Task: estimate the DD-RSH-CAM result for Sr3Ga3Ge2SbO14 in P321 (-1.5% biaxial strain in the (0001) plane).
Answer: theoretical band gap 7.19 eV

Task: estimate the PET-OMAD-S+D3(BJ) (machine-learned potential) result for ZrS$_{2}$ in R$\bar{3}$m (under biaxial strain of +1% in the (0001) plane, other dimensions fixed).
Answer: lowest optical phonon at the zone centre (negative if imaginary) 26.37 cm⁻¹

Q: What does LDA give for GaNi$_{2}$Ta in P4/mmm?
A: The formation energy is -0.36 eV/atom.

Task: estimate the HSE06 result for Ta2Nb2W4B3C in Cm.
Answer: volume 13.5 Å³/atom

As measured, ZnS0.5Te0.5 (alloy) has a band gap of 2.36 eV.
Task: estimate the HSE06 result for Zn$_{2}$STe in R3m.
Answer: theoretical band gap 1.28 eV

Task: estimate the HSE06 result for Zn$_{2}$CdSTe$_{2}$ in I$\bar{4}$m2 (ε_[001] = +3%, uniaxial) (remark: without LO-TO splitting).
Answer: highest zone-center phonon 257 cm-1

Q: What does GW (G₀W₀@PBEsol) give for Sn$_{2}$O$_{3}$ in C2/m (+1% equibiaxial strain in (001))?
A: The theoretical band gap is 2.29 eV.

Q: What does r2SCAN give for Au$_{2}$HfSc$_{2}$ in P$\bar{3}$m1?
A: The density is 10.00 g/cm³, the mean distance to the nearest neighbour is 2.825 Å, the lattice constant a is 4.605 Å, the lattice constant c is 5.988 Å and the mean distance from the Au site to its 11 nearest neighbours is 3.046 Å.

Q: What does rVV10 give for Sn$_{7}$GeAs$_{8}$Se$_{8}$ in P2 (remark: doubtful)?
A: The electron effective mass is 0.34 m_e.

Q: What does r2SCAN+SOC give for Sn7Si in R3m (-0.75% biaxial strain in the (11-20) plane)?
A: The density of states within about 0.2 eV of the Fermi level is 0.040 states/eV per atom.

Q: What does HSE06 give for AuAg in Pmma?
A: The volume is 17.6 Å³/atom.

As measured, Au (P63/mmc) has a volume of 17.77 Å³/atom (diffraction).
Task: estimate the WC result for hcp Au in P63/mmc.
Answer: volume 17.2 Å³/atom

Task: estimate the MACE-MPA-0 (machine-learned potential) result for PbSnBa$_{2}$O$_{6}$ in C2/m.
Answer: volume 15.5 Å³/atom

Task: estimate the PBEsol result for FeCrV$_{4}$ in P4/mmm (+1% equibiaxial strain in (001)) (remark: without LO-TO splitting).
Answer: highest zone-center phonon 336 cm-1

Task: estimate the BEEF-vdW result for Cs$_{2}$GeCl$_{5}$I in I4mm (under biaxial strain of +1.5% in the (110) plane, other dimensions fixed).
Answer: energy relative to the unstrained cell 0.664 meV/atom and mean in-plane stress, positive in tension 0.292 GPa

Task: estimate the DD-RSH-CAM result for Al$_{4}$CO$_{4}$ in Cmc2$_{1}$ (ε_[001] = +2.25%, uniaxial).
Answer: theoretical smallest direct gap 6.680 eV

Task: estimate the r2SCAN+D3(BJ) result for Mg$_{2}$BrI$_{3}$ in Pm (+3% strain along [010], no Poisson relaxation).
Answer: lowest optical phonon at the zone centre (negative if imaginary) 62.66 cm⁻¹

Q: What does PET-OMAD-S+D3(BJ) (machine-learned potential) give for TiAuAgLi$_{2}$S$_{4}$ in I222 (remark: doubtful: the cell and its end members may not have kept one structure)?
A: The energy of mixing from Li2Ag2TiS4 and Li2Au2TiS4 in the I-42m structure is 0.468 meV/atom.

Task: estimate the HSE06 result for RhY in P2$_{1}$/m.
Answer: density of states within about 0.4 eV of the Fermi level 0.294 states/eV per atom and highest zone-centre vibration of the computed cell 172.0 cm⁻¹

Task: estimate the r2SCAN+D3(BJ)-ATM+SOC result for Nb$_{2}$Ta$_{2}$AsSb$_{3}$ in Pmm2.
Answer: density of states within about 0.2 eV of the Fermi level 0.207 states/eV per atom

Q: What does r2SCAN-L give for NbTa$_{3}$N$_{4}$ in P$\bar{6}$m2?
A: The volume is 10.9 Å³/atom.

Q: What does rVV10 give for Ti$_{3}$STe$_{5}$ in P3m1 (same cell size and shape as Hf$_{3}$STe$_{5}$)?
A: The mean distance to the nearest neighbour is 2.770 Å and the mean distance from the Ti site to its first shell of neighbours is 2.769 Å.

Task: estimate the r2SCAN result for In$_{4}$ZnP$_{4}$Se in R3m.
Answer: formation energy -0.46 eV/atom

Task: estimate the MACE-MPA-0 (machine-learned potential) result for Ag2CdGeTe2Se2 in C2.
Answer: shear modulus (Hill average) 11.73 GPa, Young's modulus (Hill average) 31.86 GPa, highest zone-centre vibration of the computed cell 213.3 cm⁻¹, energy of mixing from Ag2CdGeTe4 and Ag2CdGeSe4 in the I-42m structure -1.414 meV/atom, Poisson's ratio (Hill average) 0.358 and longitudinal speed of sound in a polycrystal 3.086 km/s